Calculated properties

r2SCAN gives cubic BaTiO3 ((001) in-plane biaxial strain of +3%) a calculated bandgap of 2.03 eV. Experimentally, unstrained BaTiO3 (Pm-3m) has a band gap of 3.41 eV (thermal gap from high-temperature equilibrium conductivity (above 600 C), conductivity minimum vs PO2). PET-OMat-S (machine-learned potential) gives TiMoAlC (space group No. 164) (at 2 gigapascals) (remark: without LO-TO splitting) an ω_max(Γ) of 662 cm⁻¹. PBE gives CrVP2 (space group No. 44) a volume of 12.9 A^3/atom. PBEsol predicts that Mg2ZnO3 (space group Immm) (-1.6% biaxial strain in the (010) plane) (remark: without LO-TO splitting) has an ω_max(Γ) of 517 cm⁻¹. PBEsol gives MnFe2 (space group No. 12) (under biaxial strain of -2.4% in the (010) plane, other dimensions fixed) an electronic DOS in a window of about ±0.4 eV centered on the Fermi energy of 1.204 states/eV per atom, a maximum spin magnetic moment on a single atom of 1.169 μB and an average in-plane normal stress (+ tensile, − compressive) of -13.76 GPa. PBEsol predicts that Ga2AlP3 (space group No. 156) ((0001) in-plane biaxial strain of +1%) has a strain energy E_s of 2.209 meV per atom and an average in-plane normal stress (+ tensile, − compressive) of 1.853 GPa. rev-vdW-DF2 predicts that ordered SnS1.5Te0.5 (space group No. 156) ((0001) in-plane biaxial strain of +2.4%) has an electronic DOS in a window of about ±0.4 eV centered on the Fermi energy of 0.244 states/eV per atom. PBE gives ordered Ge0.375Si0.625 (space group No. 156) a volume of 21.7 A^3/atom. PBEsol predicts that ZrTi6N7 (space group No. 12) ((001) in-plane biaxial strain of -1.5%) has a calculated bandgap of 0.00 eV. PBEsol predicts that PbB2VO6 (space group No. 148) has a net spin moment of 0.10 μB/atom. PBEsol predicts that Li2TaNbO6 (space group Fm-3m) (remark: doubtful) has a m_e* of 0.39 m0. PBEsol+D3 gives Al2PSb (space group P3m1) (-1.5% uniaxial strain along [11-20]) (remark: without LO-TO splitting) an ω_max(Γ) of 425 cm⁻¹. PBEsol+D3(BJ) predicts that gamma-P3N5 ((001) in-plane biaxial strain of +1.2%) has a m_e* of 0.79 m0. PBEsol predicts that ordered In0.25Ga0.75P0.75As0.25 (space group No. 156) has a volume of 22.0 A^3/atom. MACE-MPA-0 (machine-learned potential) predicts that BaZrSi2 (space group No. 38) (remark: without LO-TO splitting) has an ω_max(Γ) of 322 cm⁻¹. PBE predicts that ordered Mg0.2Cd0.8S (space group No. 119) has a directionally averaged hole effective mass (harmonic mean) of 0.404 m0. WC predicts that YLuO3 (space group R32) (remark: doubtful: it includes the strain energy of another functional's geometry) has a formation energy of -3.60 eV per atom. r2SCAN predicts that ordered W0.5Mo0.5O3 (space group No. 129) has a calculated minimum vertical band gap of 0.470 eV. PBEsol predicts that perovskite-type RbNbO3 (space group No. 38) ([001] axis strained uniaxially by -1.2%) has a lowest zone-center optical phonon frequency (negative if imaginary) of -101.5 cm⁻¹, an average ε_∞ of 5.535 and a static refractive index n(0) averaged over directions of 2.353. PET-MAD-S 1.6 (machine-learned potential) gives AgZr2 (space group Cmmm) a volume of 20.7 A^3/atom. In experiments on AgZr2 (I4/mmm), the volume is 21.08 Å³/atom (diffraction). Tersoff (force field) predicts that 4H-SiC (space group No. 186) ((0001) in-plane biaxial strain of +1.5%) has a strain energy E_s of 8.354 meV per atom and an average in-plane normal stress (+ tensile, − compressive) of 8.384 GPa. PBE gives RuRh2Co3 (space group No. 156) a volume of 12.6 A^3/atom. r2SCAN gives Al3P3N8 (space group P-6) a m_e* of 0.49 m0. TPSS predicts that InCrO3 (space group No. 33) (AFM, alternating (010) planes) has a net spin moment of 0.00 μB/atom.